Measurements on BiSb3Te6 (alloy, R-3m) find a bulk modulus of 39 GPa (ultrasonic pulse-echo). BiSb3Te6 (Cm, no. 8) was studied in r2SCAN+rVV10, where its B_0 equals 30 GPa.

Within DFT-r2SCAN, Pr3Si2 (P4/mbm, no. 127) is found to have a B_0 of 65 GPa.

Within DFT-r2SCAN, SrCaTi2O6 (Cmcm, no. 63) is found to have a B_0 of 189 GPa.

Within r2SCAN+rVV10, CaAsS3 (P21/c, no. 14) is found to have a B_0 of 37 GPa.

Within DFT-r2SCAN, GdDyC4 (Cmmm, no. 65) is found to have a B_0 of 119 GPa.

Li5In4 (P-3m1, no. 164) was studied in DFT-r2SCAN, where its B_0 equals 36 GPa.

Within DFT-r2SCAN, MgV2Ru3 (P4/mmm, no. 123) is found to have a B_0 of 196 GPa.

Within r2SCAN+rVV10, ZrTiB4 (P6/mmm, no. 191) is found to have a B_0 of 253 GPa.